{"compound": "SiO2(010)", "space_group": "Cc", "system": "4.4 Å film", "method": "DFT-PBE", "calculated bandgap energy [eV]": 5.33, "measured": "bulk SiO2 (amorphous, fused silica): band gap 9.0 eV (298 K)"}
{"compound": "CdS", "space_group": "P63/mmc", "method": "PET-OMAD-S (machine-learned potential)", "mean atomic volume [Å^3/atom]": 20.0, "measured": "CdS (F-43m): volume 24.81 Å³/atom (diffraction)"}
{"compound": "Pb3GeSn2", "space_group": "Imm2", "system": "(010) surface, 20.9 Å film", "method": "DFT-PBEsol", "density of states within about 0.2 eV of the Fermi energy [states/eV per atom]": 0.281}
{"compound": "TaTi2C2Si", "space_group": "P-6m2", "method": "DFT-r2SCAN", "density of states within about 0.4 eV of the Fermi energy [states/eV per atom]": 0.354}
{"compound": "Te2GeO6", "space_group": "P2_1/c", "method": "PBEsol+D3(BJ)", "calculated bandgap energy [eV]": 3.47}
{"compound": "In2NAs", "space_group": "R3m", "system": "(11-20) surface, 3.9 Å film", "method": "PET-OMAD-S (machine-learned potential)", "surface energy per unit area [J m⁻²]": 0.38}
{"compound": "cubic Ag2O", "space_group": "Pn-3m", "system": "(111) surface, 10.9 Å film", "method": "DFT (LDA)", "surface energy per unit area [J m⁻²]": 0.72}
{"compound": "ZnGeN2(010)", "space_group": "P2_1/c", "system": "15.9 Å film", "method": "DFT (LDA)", "calculated bandgap energy [eV]": 1.62, "measured": "bulk ZnGeN2 (orthorhombic, Pna21): band gap 3.3 eV (direct)"}
{"compound": "W2Mo2Se5Te3", "space_group": "Cm", "system": "neutral Te-on-Se antisite (site 1 of 5), 24-atom cell, from the pure elements", "method": "SevenNet-l3i5 (machine-learned potential)", "remark": "doubtful: it includes the strain energy of another functional's geometry", "defect formation enthalpy ΔHf [eV]": 0.82}
{"compound": "Ba2CuWO6", "space_group": "I4/m", "method": "vdW-DF-cx", "remark": "doubtful: it relaxed to a cell whose proportions differ from the given one's by over 8%", "density of states within about 0.4 eV of the Fermi energy [states/eV per atom]": 0.309, "maximum atom-resolved spin moment [μ_B]": 0.000}
{"compound": "In2GaSb2As", "space_group": "Imm2", "method": "PET-OMAD-S (machine-learned potential)", "mean atomic volume [Å^3/atom]": 30.3}
{"compound": "Cd3ZnS4", "space_group": "P-42m", "system": "neutral zinc self-interstitial, under -0.5% of biaxial strain in the (001) plane, 32-atom cell, from the pure elements", "method": "DFT-PBEsol", "defect formation enthalpy ΔHf [eV]": 2.15}
{"compound": "CoNiCu2", "space_group": "Cm", "system": "iridium-for-cobalt substitution (next to 2 Co, 5 Cu and 5 Ni), 1 in 6", "method": "DFT-PBE", "density of states within about 0.4 eV of the Fermi energy [states/eV per atom]": 1.002, "spin polarization near EF [%]": -54.84, "maximum atom-resolved spin moment [μ_B]": 1.755}
{"compound": "In2SeS", "space_group": "R3m", "system": "two-dimensional (2D) nanosheet, 1 layer", "method": "r2SCAN+D4", "remark": "doubtful", "E_vac − E_CBM [eV]": 4.40}
{"compound": "MnZn", "space_group": "Pm-3m", "system": "gallium-for-zinc substitution, 12.5% Ga", "method": "DFT-PBEsol", "lattice parameter along the a axis [Å]": 2.933, "average nearest-neighbor distance at the 8-coordinate dopant site [Å]": 2.542, "change in average atomic volume [%]": -0.324}
{"compound": "ZrSnS4", "space_group": "P2/m", "method": "DFT-HSE06", "calculated lowest direct bandgap [eV]": 1.285}